r2SCAN predicts that half-Heusler LiMgSb in F$\bar{4}$3m has a cell volume per atom of 24.1 A^3/atom. r2SCAN gives LaNi$_{5}$In in P6$_{3}$/mmc a cell volume per atom of 14.8 A^3/atom. r2SCAN predicts that In$_{8}$Mo(PF$_{6}$)$_{7}$F$_{6}$ in P$\bar{1}$ has a cell volume per atom of 15.2 A^3/atom. r2SCAN gives Ac$_{3}$VN$_{5}$ in I4/mcm a cell volume per atom of 16.5 A^3/atom. r2SCAN predicts that Gd$_{3}$AlTa$_{12}$O$_{36}$ in Cm has a cell volume per atom of 12.5 A^3/atom. r2SCAN predicts that baddeleyite-type NbON in P21/c has a cell volume per atom of 10.7 A^3/atom. Measurements on it find a volume of 10.65 Å³/atom (diffraction). r2SCAN+rVV10 gives KTmHgS3 in Cmcm a cell volume per atom of 24.9 A^3/atom. r2SCAN+D4 predicts that Ho2SiBr2 in R-3m has a cell volume per atom of 28.4 A^3/atom.